delafossite AlCuO₂ (R3̄m) was studied in r2SCAN+D4, where its average volume per atom equals 9.8 Å^3/atom. Measurements on it find a volume of 10.04 Å³/atom (diffraction).
InScY₂N₄ (P4/mmm) (+3% equibiaxial strain in (001)) was studied in HSEsol, where its theoretical direct band gap equals 0.395 eV.
Within LDA, Ga₃CuAs₂Se₂ (P4̄m2) (remark: without LO-TO splitting) is found to have a highest Γ-point phonon frequency of 283 cm⁻¹.
Within HSE06, ZnZr₂Si (P4/mmm) is found to have a theoretical band gap of 0.00 eV.